Experiment gives C1 Si1 (R3m) a volume of 10.36 Å³/atom (diffraction). When C1 Si1 [R-3m, No. 166] is calculated with PBEsol, the V/N is 10.9 Å³ per atom.
We ran PET-MAD-S 1.6+D3(BJ) (machine-learned potential) on ZrHf2S4Se2 [P3m1] (-0.5% biaxial strain in the (0001) plane) and found that its V/N is 23.2 Å³ per atom.
When Ga3 N2 Sb1 [P3m1, No. 156] (+0.75% biaxial strain parallel to (0001)) is calculated with r2SCAN+rVV10, the V/N is 16.6 Å³ per atom.
When H6 K1 Lu1 Zn1 [P3m1, No. 156] is calculated with r2SCAN (remark: doubtful: it relaxed to a cell whose proportions differ from the given one's by over 8%), the V/N is 11.1 Å³ per atom.
We ran PBE on ordered In0.25Al0.75P [Amm2, No. 38] and found that its V/N is 22.1 Å³ per atom.
We ran PET-OMAD-S (machine-learned potential) on Bi1 Sb3 Se1 Te5 [Imm2, No. 44] (-0.75% biaxial strain parallel to (001)) and found that its V/N is 29.9 Å³ per atom.
When B2 Ga1 P1 Sb2 [Amm2, No. 38] is calculated with r2SCAN+rVV10, the V/N is 19.3 Å³ per atom.
When Ca1 O9 Ru3 Sr2 [P4/mmm, No. 123] is calculated with PBEsol, the V/N is 11.8 Å³ per atom.
We ran LDA on ordered Cd0.4Zn0.6Se [R3m, No. 160] and found that its V/N is 24.0 Å³ per atom.
When HfZn [Pm-3m] is calculated with r2SCAN, the V/N is 17.7 Å³ per atom.
When Bi2 S1 Se1 Te1 [R3m, No. 160] (+1% biaxial strain parallel to (0001)) is calculated with SevenNet-l3i5+D3(BJ) (machine-learned potential), the V/N is 28.9 Å³ per atom.
In experiments on Se1 V1 (P63/mmc), the volume is 16.59 Å³/atom (diffraction). When Se1 V1 [P6_3/mmc, No. 194] is calculated with PBEsol (remark: not the ground state), the V/N is 16.7 Å³ per atom.
When B4 Cr3 Ga1 [Pmmm, No. 47] (+3.6% biaxial strain parallel to (001)) is calculated with PBE+rVV10L, the V/N is 9.1 Å³ per atom.
When Co1 Cu1 Sn2 [P-3m1, No. 164] (-0.8% biaxial strain parallel to (11-20)) is calculated with PET-OMat-S (machine-learned potential), the V/N is 18.0 Å³ per atom.
When As2 Ga3 P1 [Pmm2, No. 25] is calculated with PET-OMAD-S (machine-learned potential), the V/N is 21.8 Å³ per atom.
We ran MACE-MPA-0 (machine-learned potential) on Cd1 Mg2 O3 [P3m1, No. 156] and found that its V/N is 13.7 Å³ per atom.
We ran PET-OMat-S (machine-learned potential) on Ag5 Cu1 Ga1 Sn1 [Pmm2, No. 25] (at a pressure of 2.5 GPa) and found that its V/N is 17.2 Å³ per atom.
When ordered Ga0.5Al0.5N [R-3m, No. 166] is calculated with PBEsol, the V/N is 8.9 Å³ per atom.
When CuGaO2 (R-3m) is measured, the volume is 11.32 Å³/atom (diffraction). We ran vdW-DF-cx on 2H-CuGaO2 and found that its V/N is 11.1 Å³ per atom.
In experiments on Fe3C (Pnma), the volume is 9.70 Å³/atom (320 K, diffraction). We ran r2SCAN on cementite (Fe3C) and found that its V/N is 9.7 Å³ per atom.
Experiment gives unstrained Mo3 P1 (I-42m) a volume of 14.46 Å³/atom (173 K, diffraction). We ran MACE-MPA-0 (machine-learned potential) on Mo3 P1 [I-42m, No. 121] (+1.6% [100] uniaxial strain) and found that its V/N is 14.3 Å³ per atom.
In the lab, LuTaO4 (P2/c) shows a volume of 11.92 Å³/atom (diffraction). When M'-LuTaO4 [P2/c, No. 13] is calculated with WC, the V/N is 11.7 Å³ per atom.
In the lab, unstrained Pd (Fm-3m) shows a volume of 14.71 Å³/atom (diffraction). When Pd [Fm-3m] (+1% biaxial strain in the (001) plane) is calculated with PBEsol, the V/N is 14.6 Å³ per atom.
As measured, WP (Pnma) at ambient pressure has a volume of 14.39 Å³/atom (diffraction). When MnP-type WP [Pnma, No. 62] (at a pressure of 12 GPa) is calculated with PBE, the V/N is 14.0 Å³ per atom.
Measurements on InGaO3 (P63/mmc) find a volume of 11.42 Å³/atom (diffraction). We ran SevenNet-l3i5 (machine-learned potential) on InGaO3 [Pm-3m] and found that its V/N is 11.4 Å³ per atom.
When ordered Mo0.5W0.5Co2 [P-6m2, No. 187] is calculated with PET-OMat-S (machine-learned potential), the V/N is 12.0 Å³ per atom.
As measured, unstrained TiO2 (P42/mnm) has a volume of 10.40 Å³/atom (diffraction). We ran GFN1-xTB (tight binding) on rutile TiO2 [P42/mnm] (-3% biaxial strain in the (110) plane) and found that its V/N is 8.9 Å³ per atom.
We ran Tersoff (force field) on SiGe [Pm] and found that its V/N is 21.3 Å³ per atom.
When Re2 S1 Se2 Te1 [P3m1, No. 156] is calculated with PBE+D3(BJ), the V/N is 19.5 Å³ per atom.
We ran PBE on MgMnOSe [Pm] (+2% biaxial strain in the (010) plane) and found that its V/N is 15.8 Å³ per atom.
We ran PBEsol on Ag1 Mo3 [Pm-3m, No. 221] and found that its V/N is 15.4 Å³ per atom.
When B20 RuGe [P213] (at 2 GPa) is calculated with BLYP, the V/N is 15.6 Å³ per atom.